We ran hybrid DFT (HSE06) on Zn2Hg2SeTe3 in P3m1 and found that its calculated lowest direct bandgap is 0.329 eV and its m_h* (harmonic average over directions) is 0.143 m0.
When Cd2HgZnSe4 in Cm is calculated with DFT-LDA (remark: doubtful: the gap is so narrow that the bands may be crossed or inverted), the calculated lowest direct bandgap is 0.046 eV.
We ran r2SCAN+D3(BJ) on AlSe in C2/m and found that its calculated lowest direct bandgap is 2.525 eV.
We ran hybrid DFT (HSE06) on ordered Ba0.25Ca0.75S in Cmmm (shear strain of +3% between the [001] and [100] directions) and found that its calculated lowest direct bandgap is 3.202 eV.
When Ga2AlB2P5 in R3m is calculated with TASK, the calculated lowest direct bandgap is 1.341 eV.
We ran HSEsol on ordered Mg0.5Zn0.5O in Pmmn and found that its calculated lowest direct bandgap is 4.660 eV. Measurements on Mg0.5Zn0.5O (alloy, P63mc) find a band gap of 4.5 eV (film).
We ran HSEsol on Zn5Se3Te2 in C2/m (on the lattice of Sn5Se3Te2) and found that its calculated lowest direct bandgap is 1.232 eV.
We ran r2SCAN-L on Mg2V2O7 in C2/m and found that its calculated lowest direct bandgap is 2.789 eV.
When BeCdO2 in I-42d (+1% axial strain in the [100] direction) is calculated with hybrid DFT (HSE06), the calculated lowest direct bandgap is 2.979 eV.
When K3TaSeTe3 in R3m is calculated with DSH, the calculated lowest direct bandgap is 2.710 eV.
When Lu2S2BrI in Pmm2 is calculated with MVS, the calculated lowest direct bandgap is 3.312 eV.
We ran HLE16 on ZnCdSn2P3As in P1 (+1% biaxial strain parallel to (001)) and found that its calculated lowest direct bandgap is 0.765 eV.